Computed values

monoclinic OsRuAs4(110) surface [P2/m, No. 10], 5.3 Å film / PBE / electron affinity (EA): 4.33 eV
monoclinic Ga2AlPAs2(010) surface [Cm, No. 8], 7.9 Å film / SCAN / electron affinity (EA): 4.06 eV
orthorhombic TiGeO4(100) surface [Cmmm, No. 65], 9.6 Å film / B3LYP / electron affinity (EA): 5.80 eV
WS2 [P63/mmc], sheet, 1 layer / LDA / electron affinity (EA): 4.04 eV; vs experiment: WS2 (R3m): electron affinity 3.62 eV (film, 1 layer, inverse photoemission with UPS)
rhombohedral ordered Cd0.6Hg0.4S0.6Se0.4(11-20) surface [R3m, No. 160], 8.6 Å film / PBE / electron affinity (EA): 4.59 eV
LaZnSbO, (100) surface slab, about 8 Å thick (on the ordered crystal's own axes), with Bi for the outermost Sb / PBEsol / electron affinity (EA): 2.60 eV
GaSb, (110) surface slab, about 9 Å thick, with As for the outermost Sb / RPBE+D3 / electron affinity (EA): 4.04 eV
R8 Ge(10-10) surface, 3.6 Å film, hydrogen-capped / RPBE / electron affinity (EA): 2.79 eV
scotlandite (PbSO3), (010) slab, 5.4 Å film / r²SCAN / electron affinity (EA): 2.63 eV
trigonal ordered GaP0.5As0.5(11-20) surface [P3m1, No. 156], 5.9 Å film / PBEsol / electron affinity (EA): 4.61 eV
rhombohedral InSe [R3m, No. 160], atomically thin sheet, 3 layers / optB86b-vdW / electron affinity (EA): 4.87 eV; vs experiment: InSe (layered, R3m): electron affinity 4.45 eV (few layers)
MgO, (001) surface slab, about 8 Å thick / revTPSS / electron affinity (EA): 1.40 eV
cotunnite-type CaH2 [Pnma], (010) surface, 3.5 Å film / r²SCAN / electron affinity (EA): 1.65 eV
trigonal SrMg2N2(11-20) surface [P-3m1, No. 164], 3.6 Å film / PBEsol / electron affinity (EA): 1.96 eV
tetragonal Ga3AsSb2(100) surface [I-4m2, No. 119], 4.2 Å film / PBEsol / electron affinity (EA): 4.08 eV
half-Heusler ScNiSb(110) surface [F-43m, No. 216], 14.9 Å film / PBE0 / electron affinity (EA): 3.27 eV
tetragonal YSc2InN4(100) surface [I-4m2, No. 119], 4.6 Å film / PBE / electron affinity (EA): 2.22 eV
rhombohedral ordered Sr0.5Ca0.5F2(11-20) surface [R-3m, No. 166], 5.9 Å film / PBEsol / electron affinity (EA): 1.00 eV
hexagonal MoSeTe [P63mc, No. 186], atomically thin sheet, 3 layers / rev-vdW-DF2 (remark: doubtful) / electron affinity (EA): 5.55 eV
Pb3SnO4 [Pm], sheet, 1 layer / HSE06 (remark: doubtful) / electron affinity (EA): 2.38 eV
ordered InSb3Se3Te2.5S0.5, atomically thin sheet / rev-vdW-DF2 / electron affinity (EA): 4.95 eV
orthorhombic ordered NbAs0.5P0.5(010) surface [Imm2, No. 44], 3.4 Å film / PBEsol / electron affinity (EA): 4.98 eV
NaYF4, (11-20) film, about 8 Å thick ({110} on the underlying cubic axes), with Sb for the outermost Y / LDA / electron affinity (EA): 2.07 eV
orthorhombic PbI2 [Cmce, No. 64], atomically thin sheet, 1 layer / rSCAN / electron affinity (EA): 3.71 eV
orthorhombic BN [Fmm2, No. 42], atomically thin sheet, 3 layers / LAK / electron affinity (EA): 1.44 eV; vs experiment: BN (cubic, F-43m): electron affinity -0.3 eV
HfZrSnSe6, atomically thin sheet / HSE06@PBE / electron affinity (EA): 5.28 eV
CaAgAs [P63/mmc], (11-20) surface, 8.8 Å film / PBE+D3(BJ) / electron affinity (EA): 3.34 eV
monoclinic HfO2(001) surface, 7.9 Å film / PBE / electron affinity (EA): 2.85 eV; vs experiment: HfO2 (phase not stated): electron affinity 2.7 eV
rhombohedral ordered Cd0.5Hg0.5S(11-20) surface [R3m, No. 160], 6.2 Å film / HSE06@PBE / electron affinity (EA): 4.13 eV
monoclinic ordered Hf0.4Zr0.6S2 [C2/m, No. 12], atomically thin sheet, 1 layer / r²SCAN / electron affinity (EA): 5.22 eV
tetragonal Na4MgTe2Cl2(100) surface [I4/mmm, No. 139], 8.8 Å film / LDA / electron affinity (EA): 3.47 eV
rhombohedral Sb2Te3 [R-3m, No. 166], atomically thin sheet, 3 layers / HSE06 / electron affinity (EA): 4.33 eV